Simulation summary

When ordered NiSi0.75Ge0.25 in Pm is calculated with DFT (PBEsol), the DOS within ~0.2 eV of EF is 0.299 states/eV per atom.
When Sr2AlBiO6 in P4/mmm is calculated with vdW-DF2, the E_form is -2.44 eV atom⁻¹.
When In4Al2N3Sb3 in Cm is calculated with DFT-LDA (remark: doubtful), the DOS within ~0.4 eV of EF is 0.230 states/eV per atom.
When Cd2TiMnO6 in P4/mmm is calculated with revPBE, the highest spin moment of any atom is 2.632 μ_B.
We ran DFT (PBEsol) on Zr2TiN3 in Immm and found that its DOS within ~0.2 eV of EF is 0.391 states/eV per atom.
When CoNiSi in P63/mmc is calculated with DFT (PBEsol), the magnetic moment is 0.07 μ_B/atom.
When LuGdIn2 in Fm-3m is calculated with r2SCAN meta-GGA (remark: doubtful), the DOS within ~0.2 eV of EF is 0.494 states/eV per atom and the degree of spin polarisation around EF is -2.69 %.
We ran DFT (PBE) on MgScGaSnN4 in Pm (+2.4% biaxial strain in the (100) plane) and found that its total energy per atom referenced to zero strain is 10.98 meV atom⁻¹ and its average in-plane normal stress (+ tensile, − compressive) is 5.155 GPa.
When rock-salt TiN in Fm-3m is calculated with DFT-LDA, the V/N is 9.1 Å^3/atom. In experiments on TiN (Fm-3m), the volume is 9.49 Å³/atom (diffraction).
We ran Stillinger-Weber (force field) on Cd3Hg3S5Te in P3m1 (remark: without LO-TO splitting) and found that its top zone-centre optical mode is 366 1/cm.
When MoTiS4 in P-3m1 (-1.5% biaxial strain in the (0001) plane) is calculated with PBE+D3(BJ), the calculated band gap is 0.00 eV.
When ordered PbGe1.5Si1.5 in Cm is calculated with DFT (PBE) (remark: doubtful: it includes the strain energy of another functional's geometry), the E_form is 0.22 eV atom⁻¹.
When AgCuIn4 in I422 (+1% uniaxial strain along [001]) is calculated with vdW-DF-C09, the DOS within ~0.2 eV of EF is 0.394 states/eV per atom, the total energy per atom referenced to zero strain is 0.489 meV atom⁻¹ and the applied uniaxial stress (σ > 0 for tension) is 0.392 GPa.
When CdZnW2O8 in P2 (-3% biaxial strain in the (001) plane) is calculated with MACE-MPA-0 (machine-learned potential), the total energy per atom referenced to zero strain is 13.31 meV atom⁻¹ and the average in-plane normal stress (+ tensile, − compressive) is -6.120 GPa.
We ran r2SCAN meta-GGA on SnGeO4 in P-3m1 (remark: doubtful: it includes the strain energy of another functional's geometry) and found that its E_form is -1.59 eV atom⁻¹.
When Nb3VO8 in C222 is calculated with SevenNet-0 (machine-learned potential) (remark: doubtful: it relaxed to a cell whose proportions differ from the given one's by over 8%), the V/N is 13.5 Å^3/atom.